{"formula": "yttrium tantalate (YTaO4)", "sg": "No. 12", "xc": "SOGGA11", "theoretical smallest direct gap [eV]": 4.735, "experimental value": "YTaO4 (C2/c): band gap = 5.0 eV (transmittance)"}
{"formula": "K2AgIrCl6 (potassium silver iridium chloride)", "sg": "No. 164", "xc": "DFT (LDA)", "theoretical smallest direct gap [eV]": 1.666}
{"formula": "ScAl4N5 (scandium aluminum nitride)", "sg": "No. 119", "case": "uniaxially strained by -0.75% along [100]", "xc": "AK13", "theoretical smallest direct gap [eV]": 3.677, "experimental value": "Al0.8Sc0.2N (alloy, P63mc): band gap = 5.0 eV (film, absorption edge from spectroscopic ellipsometry)"}
{"formula": "NaScH4 (sodium scandium hydride)", "sg": "No. 63", "xc": "DFT (PBEsol)", "theoretical smallest direct gap [eV]": 1.170}
{"formula": "Mg2STe", "sg": "No. 160", "xc": "AM05", "theoretical smallest direct gap [eV]": 1.540}
{"formula": "Rb2MgCdF6 (rubidium magnesium cadmium fluoride)", "sg": "No. 225", "case": "+1.5% (001) biaxial strain", "xc": "HSEsol", "theoretical smallest direct gap [eV]": 7.064}
{"formula": "B3P2Sb", "sg": "No. 156", "case": "-0.75% (0001) biaxial strain", "xc": "hybrid DFT (HSE06)", "theoretical smallest direct gap [eV]": 2.413}
{"formula": "Si2CGe", "sg": "No. 122", "case": "-2.25% (001) biaxial strain", "xc": "TASK", "theoretical smallest direct gap [eV]": 1.143}